* Rb2CaF4 (space group I4/mmm): diffusion Monte Carlo on cohesion (with LDA's fixed nodes) cohesive energy E_coh from diffusion quantum Monte Carlo 4.44 eV/atom
* VSbO5 (space group C2/c): HSE06 hybrid DFT total magnetic moment per atom 0.00 μB per atom
* (010) TbAgGa2 surface (space group Cmcm): r2SCAN meta-GGA workfunction 4.31 eV
* MgGeAs2 (space group I-42d), (100) surface: r²SCAN+rVV10 specific surface energy 0.90 J m⁻²
* Sc2Ti2O7 (space group Fd-3m): HSE06 hybrid DFT theoretical Eg 3.97 eV
* ZB indium(III) arsenide: r²SCAN+rVV10 compression modulus 60 GPa; vs lab value: bulk modulus = 57.9 GPa (from measured elastic constants)
* Co4InGe3 (space group R3): r2SCAN meta-GGA G 70 GPa, elastic modulus (E) 183 GPa
* KBNH5 (space group P21/c): HSE06+D3 theoretical smallest valence-to-conduction band separation at the same k-point 5.47 eV, ρ 1.30 g/cm³
* La2NiGa (space group Amm2): r2SCAN meta-GGA compression modulus 40 GPa
* AgCdGaTe3 (space group Cc): r²SCAN+rVV10 E_f -0.35 eV/atom
* Ti2MoPb (space group P4/mmm): r2SCAN meta-GGA ρ 9.28 g/cm³, energy above the convex hull of competing phases -11 meV per atom, cohesive energy (E_coh) 4.61 eV/atom, DOS(EF) 0.61 per eV per atom
* CsH2AsO4 (space group Fdd2), (110) surface: r²SCAN+rVV10 ionisation energy 6.63 eV
* Ag2SiS3 (space group Cmc21): r2SCAN meta-GGA E_f -0.46 eV/atom
* La4N2Cl (space group R-3m): r²SCAN+rVV10 V/N 23.6 Å³/atom
* triclinic nickel(II) metavanadate: r²SCAN+DMFT at 600 K, paramagnetic largest single-axis instantaneous local moment from dynamical mean-field theory 1.87 Bohr magnetons, largest long-lived local moment along one axis in paramagnetic DMFT 1.81 Bohr magnetons, paramagnetic bandgap Eg calculated with DMFT 2.6 eV
* Sr2BeN2 (space group I4/mmm): AFQMC on cohesion (with the RPA's size correction) AFQMC cohesive energy 4.24 eV/atom, relative correlation contribution to the cohesive energy 43 %
* SrLaTe2 (space group R-3m): r2SCAN meta-GGA total magnetic moment per atom 0.00 μB per atom
* Tl2SnF6 (space group P-3m1): HSE06 hybrid DFT theoretical smallest valence-to-conduction band separation at the same k-point 5.44 eV
* AlSbO3 (space group R-3): HSE06 hybrid DFT theoretical Eg 4.13 eV
* Ca6MnN5 (space group P63/mcm): HSE06 hybrid DFT theoretical smallest valence-to-conduction band separation at the same k-point 2.37 eV
* Nb5Te (space group Cmmm): derived from r²SCAN and from the RPA on the volume (on r²SCAN's orbitals) contraction due to the RPA correction 0.9 %
* kurgantaite (SrCaB5O9Cl·H2O): r2SCAN meta-GGA E_f -2.59 eV/atom
* Ba4SrO5 (space group R-3m): HSE06 hybrid DFT theoretical smallest valence-to-conduction band separation at the same k-point 3.50 eV
* KGe2N3 (space group Cmc21): r²SCAN+rVV10 total magnetic moment per atom 0.00 μB per atom